{"compound": "Ba2ZnO3", "space_group": "No. 164", "method": "rigid-ion Morse (force field)", "remark": "doubtful: it relaxed to a cell whose proportions differ from the given one's by over 8%", "V/N [Å3/atom]": 16.2, "experiment": "Ba2ZnO3 (C2/c): volume = 17.36 Å³/atom (diffraction)"}
{"compound": "LuScH2Br4", "space_group": "No. 189", "method": "MS0", "remark": "doubtful: it includes the strain energy of another functional's geometry", "ΔE relative to the P-6m2 configuration [meV per atom]": -0.910}
{"compound": "Pd3Pt2Ni3", "space_group": "No. 160", "system": "under an applied pressure of 4 GPa", "method": "MACE-MPA-0 (machine-learned potential)", "V/N [Å3/atom]": 13.7}
{"compound": "In2O3", "space_group": "No. 12", "system": "+1.5% isotropic strain within the (001) plane", "method": "DFT-r2SCAN", "maximum first-shell bond length around indium [angstrom]": 2.617, "strain perpendicular to the (001) plane [%]": -1.485}
{"compound": "NbPd", "space_group": "No. 123", "method": "MACE-MPA-0 (machine-learned potential)", "V/N [Å3/atom]": 16.4}
{"compound": "C2H7ClN4O5", "space_group": "P21/c", "system": "at 2 GPa", "method": "r2SCAN+D3(BJ)", "maximum first-shell bond length around hydrogen [angstrom]": 1.023, "dilatation ΔV/V [%]": -7.508}
{"compound": "La2Fe4RhB4", "space_group": "Fmmm", "method": "MACE-MPA-0 (machine-learned potential)", "bulk modulus B0 [GPa]": 150}
{"compound": "Co2Ga2Se5", "space_group": "P-3m1", "method": "HISS", "calculated bandgap [eV]": 0.00}
{"compound": "CoZrO3", "space_group": "R-3", "method": "rMS-RPBEl", "maximum local spin moment [Bohr magnetons]": 2.678}
{"compound": "ordered Mg0.5Zn0.5GaAlO4", "space_group": "No. 44", "system": "-1.5% biaxial strain in (001), no Poisson relaxation", "method": "DFT-PBEsol", "CBM effective mass [m0]": 0.31}
{"compound": "TaNi7", "space_group": "No. 225", "system": "+1.5% uniaxial strain parallel to [110]", "method": "EAM (force field)", "strain energy [meV per atom]": 1.850, "axial stress under uniaxial loading (tensile positive) [GPa]": 3.345}
{"compound": "Ga3Al2N4P", "space_group": "No. 160", "system": "+1.2% uniaxial strain parallel to [0001]", "method": "PET-OMAD-S (machine-learned potential)", "V/N [Å3/atom]": 12.5}